Calculated properties

compound	symmetry	case	observed	theory	mean atomic volume [Å3/atom]
NaAuBaTeSe	P2, no. 3	-1.6% uniaxial strain parallel to [010]	-	r2SCAN	32.9
Cd8SeTe7	P-4m2, no. 115	-	-	r2SCAN	34.4
LaAg2Ga2	I4/mmm, no. 139	-	-	PBEsol	20.4
GaAl3Sb4	Pmm2, no. 25	-	-	r2SCAN+D4	29.0
Sr2HfAlO6	Fm-3m, no. 225	-	-	r2SCAN	12.3
B4 zinc oxide	-	-	volume 11.90 Å³/atom (293 K, diffraction)	r2SCAN	11.9
HfMg5	P2/m, no. 10	-	-	r2SCAN	21.9
Ba3Zr2PbO9	P-3m1, no. 164	-0.75% (0001) biaxial strain	-	MACE-MPA-0 (machine-learned potential)	15.6